Crystal; Symmetry; Theory; Remark; E_form [eV atom⁻¹]; observed
In2AsF; P4/nmm; SevenNet-l3i5 (machine-learned potential); -; -0.90; -
Ag3Ni3Sb2; #99; r2SCAN; doubtful: it includes the strain energy of another functional's geometry; 0.10; -
MnP-type platinum monogermanide; #62; PBEsol; -; -0.52; formation enthalpy -90.79 kJ/mol (direct synthesis calorimetry)
AlLu2O6Y; #87; revPBE; doubtful: it includes the strain energy of another functional's geometry; -2.95; -
Co2Er6Sn; #71; PBE; -; -0.36; -
ordered Ga0.75In0.25P; #156; PET-MAD-S 1.6+D3(BJ) (machine-learned potential); -; -0.44; -
ordered Sn0.5Si0.5S2; #3; PBE+D3(BJ); -; -0.50; -
Na2S6TeV3; #189; vdW-DF-cx; -; -1.18; -
Sr2SnTiO6; Fm-3m; rSCAN; -; -3.01; -
HfN8RuZr6; #10; PET-OMat-S (machine-learned potential); -; -1.52; -
Al4CuMgO8; #216; PBEsol; -; -2.73; -
Bi2Se4Sn; #119; PBEsol; -; -0.31; -
ordered HfSnS3.5Se0.5; #8; PET-MAD-S 1.6 (machine-learned potential); -; -1.11; -
BaHfO6PbSr; #216; PBE; doubtful: it includes the strain energy of another functional's geometry; -2.50; -
NiSb2Sn; #160; PET-OMat-S (machine-learned potential); -; 0.09; -
AlInO3; #12; MACE-MPA-0 (machine-learned potential); -; -2.42; -
ordered TiSi0.5Sn0.5; #47; r2SCAN; doubtful: it includes the strain energy of another functional's geometry; -0.28; -
ClCu2N; #5; r2SCAN; doubtful: it includes the strain energy of another functional's geometry; 0.25; -
aluminium niobate; #65; r2SCAN; -; -2.97; -
Co3Fe4Ni; #229; PET-OMat-S (machine-learned potential); -; -0.02; -
cubic germanium monosulfide; #225; rev-vdW-DF2; -; -0.35; GeS (Pnma): formation enthalpy -69 kJ/mol (298 K)
Ca4AlBi; P4mm; WC; doubtful: it includes the strain energy of another functional's geometry; -0.43; -
HfO8SiZr2; #10; PBEsol; -; -3.25; -
eta-Cu2In; -; PBE; doubtful: it includes the strain energy of another functional's geometry; 0.13; formation enthalpy -24 kJ/mol (η)